DFT results

When ScPd$_{6}$Ge$_{2}$ (P$\bar{6}$2m, no. 189) is calculated with DFT (r2SCAN), the bulk modulus B$_{0}$ is 149 GPa. When Pb$_{3}$O$_{4}$ (lead(II,IV) oxide) (Pbam, no. 55) is calculated with hybrid DFT (HSE06), the maximum first-shell Pb–neighbour separation r$_{max}$ is 3.202 Å. When GeSi$_{6}$C (Amm2, no. 38) is calculated with DFT (PBEsol), the cell volume per atom is 17.6 Å³ per atom. We ran MACE-MPA-0 (machine-learned potential) on VPtGa (Cmcm, no. 63) and found that its ΔH$_{f}$ is -0.50 eV atom⁻¹. When ZrNbSi$_{2}$As$_{2}$ (P4mm, no. 99) is calculated with M06-SX, the mean density of states in a window of roughly ±0.2 eV centred on E$_{F}$ is 0.169 states/eV per atom. When C$_{18}$H$_{16}$O$_{4}$S$_{2}$ (P2$_{1}$/c, no. 14) (P = 4 GPa) is calculated with HSE06+D3, the calculated band gap is 3.41 eV. We ran r2SCAN+rVV10 on Ti7W6 (R-3m) and found that its mean density of states in a window of roughly ±0.4 eV centred on E$_{F}$ is 1.083 states/eV per atom. When LiOsCl$_{6}$ (R$\bar{3}$, no. 148) is calculated with DFT (r2SCAN) (remark: doubtful: two programs disagree under PBEsol), the maximum local spin moment is 2.042 μB. We ran DFT (PBEsol) on Al$_{3}$GaBP$_{5}$ (Cm, no. 8) and found that its directional harmonic mean hole mass ⟨1/m$_{h}$*⟩⁻¹ is 0.297 m_0. We ran DFT (r2SCAN) on Pd2Pt6Si (Immm) (-0.5% uniaxial strain along [010]) and found that its lattice constant a is 3.917 Å, its lattice parameter b is 8.198 Å, its c-axis lattice parameter is 8.331 Å, its density ρ is 17.52 g cm⁻³, its mean nearest-neighbor separation is 2.690 Å and its min. Si–1NN distance is 2.691 Å. When MgZn$_{6}$S$_{6}$Se (R3m, no. 160) ((0001) biaxial strain, ε$_{∥}$ = +2%, ε$_{⊥}$ = 0) is calculated with DFT (r2SCAN), the mean nearest-neighbor separation is 2.369 Å, the min. S–1NN distance is 2.347 Å and the maximum first-shell S–neighbour separation r$_{max}$ is 2.471 Å. We ran DFT (r2SCAN) on HfZrCo2Cu2Zn2 (P-4m2) and found that its mean density of states in a window of roughly ±0.2 eV centred on E$_{F}$ is 0.444 states/eV per atom, its electron spin polarization in an energy window around E$_{F}$ is 10.21 % and its maximum local spin moment is 1.501 μB. We ran DFT (LDA) on Mo$_{8}$Ru (I4/mmm, no. 139) (remark: doubtful: it includes the strain energy of another functional's geometry) and found that its ΔH$_{f}$ is 0.09 eV atom⁻¹. We ran hybrid DFT (HSE06) on WAlO$_{4}$ (C2/m, no. 12) (-1.2% (001) biaxial strain) and found that its lattice constant a is 8.996 Å, its lattice parameter b is 5.646 Å, its c-axis lattice parameter is 4.610 Å, its density ρ is 7.803 g cm⁻³, its mean nearest-neighbor separation is 1.891 Å and its min. Al–1NN distance is 1.883 Å. In the lab, WAlO4 (C2/m) shows a = 9.069, b = 5.705, c = 4.541 Å (X-ray diffraction, on the paper's own axes). In the lab, unstrained WAlO4 (C2/m) shows a density of 7.69 g/cm³ (single crystal). When cotunnite hafnia (-3% (001) biaxial strain) is calculated with DFT (r2SCAN), the conduction-band effective mass is 0.87 m_0. We ran hybrid DFT (HSE06) on Ba$_{2}$CuAgSb$_{2}$ (P$\bar{6}$m2, no. 187) ([11$\bar{2}$0] axis strained uniaxially by -2%) and found that its cell volume per atom is 30.5 Å³ per atom. We ran MS-B86bl on Ta4Fe5Ge (P4/mmm) and found that its mean density of states in a window of roughly ±0.2 eV centred on E$_{F}$ is 0.628 states/eV per atom, its electron spin polarization in an energy window around E$_{F}$ is 49.49 % and its maximum local spin moment is 1.395 μB. We ran hybrid DFT (HSE06) on K$_{2}$AuI$_{3}$Br$_{2}$ (P$\bar{1}$, no. 2) and found that its cell volume per atom is 40.9 Å³ per atom. We ran r2SCAN+rVV10 on MnNiV$_{2}$O$_{7}$ (C2, no. 5) ([001] axis strained uniaxially by -4.5%) (remark: not the ground state) and found that its total magnetic moment per atom is 0.64 μ_B/atom. We ran HLE17 on cadmium germanium phosphide chalcopyrite (+0.8% (110) biaxial strain) and found that its threshold energy for strong absorption (10 per micrometer) is 2.063 eV, its reflectance (589 nm) is 37.38 %, its refractive index at 589 nm is 4.061, its k (589 nm) is 0.573, its refractive index at 193 nm is 1.623 and its k (193 nm) is 2.288. In experiments on unstrained CdGeP2 (chalcopyrite, I-42d), the refractive index is 3.15 (at 10600 nm). When Gd$_{2}$MnIr$_{4}$As$_{3}$ (P$\bar{4}$m2, no. 115) is calculated with DFT (r2SCAN), the minimum optical phonon frequency ω$_{min}$ at the Γ point (imaginary modes negative) is 56.06 cm-1. We ran HSEsol on Ag$_{2}$CdSiSe$_{2}$Te$_{2}$ (C2, no. 5) and found that its calculated minimum vertical band gap is 1.173 eV. When Ca$_{2}$HfTiO$_{6}$ (I4/m, no. 87) ([100] axis strained uniaxially by +2.4%) is calculated with RS-DDH, the calculated band gap is 4.73 eV. We ran PET-OMat-S (machine-learned potential) on Ta4Cr3 (I4/mmm) and found that its Voigt–Reuss–Hill shear modulus is 59.96 GPa, its E$_{Hill}$ is 164.2 GPa, its elastic constant C$_{11}$ is 334.8 GPa, its elastic constant C$_{12}$ is 149.2 GPa, its elastic constant C$_{13}$ is 146.2 GPa and its elastic constant C$_{33}$ is 335.7 GPa. When C$_{4}$H$_{10}$F$_{4}$GeS$_{2}$ (P2$_{1}$/c, no. 14) (P = 3 GPa) is calculated with PBEsol+D3(BJ), the calculated band gap is 4.59 eV. We ran DFT (PBEsol) on Fe$_{3}$N$_{2}$ (R$\bar{3}$c, no. 167) (120° spin structure) and found that its mean density of states in a window of roughly ±0.2 eV centred on E$_{F}$ is 1.056 states/eV per atom, its maximum local spin moment is 0.534 μB and its energy difference E − E(ferromagnetic start) is 1.443 meV per Fe atom. When IrNi5 (C2/m) (-0.8% uniaxial strain along [001]) is calculated with DFT (r2SCAN), the mean density of states in a window of roughly ±0.2 eV centred on E$_{F}$ is 1.129 states/eV per atom, the electron spin polarization in an energy window around E$_{F}$ is -66.21 % and the maximum local spin moment is 0.865 μB. We ran DFT (PBEsol) on B3 beryllium telluride (+0.8% (111) biaxial strain) and found that its cell volume per atom is 22.3 Å³ per atom. We ran RPA@r2SCAN on zinc blende molybdenum mononitride and found that its ΔH$_{f}$ is 0.05 eV atom⁻¹. Measurements on MoN (phase not stated) find a formation enthalpy of -17 kcal/mol, or -0.369 eV/atom. When VSi (P2$_{1}$3, no. 198) is calculated with PBEsol+DMFT, the maximum dynamically screened moment of a d shell in the paramagnetic state is 0.158 μB, the instantaneous d-shell moment (maximum over sites) is 1.868 μB and the mass enhancement m*/m is 1.246. When La$_{3}$CuSiSe$_{7}$ (P6$_{3}$, no. 173) is calculated with DFT (PBEsol), the conduction-band effective mass is 0.67 m_0. We ran PET-OMAD-S+D3(BJ) (machine-learned potential) on Li4NI (P4/nmm) (remark: without LO-TO splitting) and found that its highest Γ-point phonon frequency is 727 cm-1.